Computed values

At the HISS level, rhombohedral ordered In$_{0.75}$Al$_{0.25}$N (R3m) shows a computed bandgap energy of 1.93 eV.

At the HISS level, monoclinic Ba$_{2}$MgCaSe$_{4}$ (P2/m) shows a computed E$_{g}$^dir of 3.014 eV.

At the MACE-MPA-0 (machine-learned potential) level, Na3As-type lithium phosphide (under an applied pressure of 3 GPa) shows a mean atomic volume of 13.8 Å³ per atom. Measurements on Li3P (P63/mmc) at ambient pressure find a volume of 14.63 Å³/atom (167 K, diffraction).

At the r2SCAN+rVV10 level, In2PSb (I-42d) (remark: doubtful: it includes the strain energy of another functional's geometry) shows a heat of formation of -0.25 eV/atom.

At the WC level, cubic Co$_{4}$HfV$_{3}$ (Im$\bar{3}$m) shows an average DOS within approximately ±0.4 eV of the Fermi level of 1.134 states/eV per atom, a spin polarisation in the vicinity of the Fermi level of 57.28 % and a maximum site-projected spin moment of 1.110 μ_B.

According to optPBE-vdW, trigonal ordered RuSi$_{0.5}$Ge$_{1.5}$ (P3m1) has an average DOS within approximately ±0.2 eV of the Fermi level of 0.503 states/eV per atom.

At the HSE06 level, triclinic Cu$_{2}$InScSe$_{3}$S (P1) shows a computed bandgap energy of 2.00 eV.

At the TASK level, trigonal Ca$_{2}$TeCl$_{2}$ (P$\bar{3}$m1) (in the Sr$_{2}$TeCl$_{2}$ lattice) shows a computed E$_{g}$^dir of 4.677 eV.

According to r2SCAN, hexagonal LaScO$_{3}$ (lanthanum scandate) (P$\bar{6}$m2) (remark: without LO-TO splitting) has a highest optical phonon frequency at Γ of 656 1/cm.

At the r2SCAN level, trigonal NaSnP (P3m1) shows a mean atomic volume of 25.7 Å³ per atom.

At the HSEsol level, trigonal RuCoPbO$_{6}$ (P312) shows a net spin moment of 0.33 μB/atom.

According to PBEsol, K2HgSnSe4 (I-42m) (+3% biaxial strain in the (001) plane, other dimensions held) has a computed E$_{g}$^dir of 1.537 eV.

At the r2SCAN level, BaSrMo2O8 (Pm) (-1.6% biaxial strain in the (100) plane) shows a mean atomic volume of 16.2 Å³ per atom.

According to PBEsol, orthorhombic LaPtNi (Imma) has a ρ(300 K) of 29.3 μΩ·cm.

According to optB86b-vdW, trigonal Hf$_{3}$PtZn$_{2}$ (P$\bar{3}$m1) has a heat of formation of -0.43 eV/atom.

According to PET-MAD-S 1.6 (machine-learned potential), zinc-blende cadmium selenide (F$\bar{4}$3m) (+1% (110) biaxial strain) has a mean phonon thermal conductivity κ$_{ph}$ at a temperature of 300 K of 9.893 W/(m·K) and an average κ$_{L}$ at 300 K (isotopically pure) of 10.20 W/(m·K). When unstrained CdSe (P63mc) is measured, the thermal conductivity is 9 W/(m K) (300 K, approximate).

At the HSE06 level, monoclinic ordered Ga$_{0.5}$Al$_{0.5}$N (Cm) shows a computed E$_{g}$^dir of 4.279 eV.

At the r2SCAN level, tetragonal ordered PbSe$_{0.5}$Te$_{0.5}$ (P4/nmm) (+0.8% (001) biaxial strain) (remark: without LO-TO splitting) shows a highest optical phonon frequency at Γ of 124 1/cm.

According to r2SCAN, tetragonal NaHg$_{2}$GaTe$_{4}$ (I$\bar{4}$2m) (in the AgHg$_{2}$GaTe$_{4}$ lattice) (remark: without LO-TO splitting) has a highest optical phonon frequency at Γ of 218 1/cm.

According to MACE-MPA-0 (machine-learned potential), Mg4InGaAs2N8 (Pm) has a mean atomic volume of 12.7 Å³ per atom.

At the LDA level, tetragonal VRhCoZn (I$\bar{4}$m2) (under an applied pressure of 20 GPa) shows an average DOS within approximately ±0.2 eV of the Fermi level of 0.491 states/eV per atom and a Fermi velocity averaged over the Fermi surface of 3.875 10⁵ m/s.

According to PBEsol, rhombohedral CaMnF$_{6}$ (R$\bar{3}$) has a net spin moment of 0.38 μB/atom.

At the r2SCAN level, tetragonal MgCu$_{2}$GeTe$_{4}$ (I$\bar{4}$2m) (under an applied pressure of 4 GPa) shows a mean atomic volume of 26.6 Å³ per atom.

According to SCAN+rVV10, MnRuNiAl (F-43m) (+0.75% uniaxial strain along [001]) has an average DOS within approximately ±0.2 eV of the Fermi level of 0.477 states/eV per atom, a Fermi velocity averaged over the Fermi surface of 1.719 10⁵ m/s, a spin polarisation in the vicinity of the Fermi level of 82.85 %, a maximum site-projected spin moment of 3.418 μ_B, an E$_{strain}$ of 0.433 meV per atom and a σ$_{uniaxial}$ (tensile > 0) of 1.721 GPa.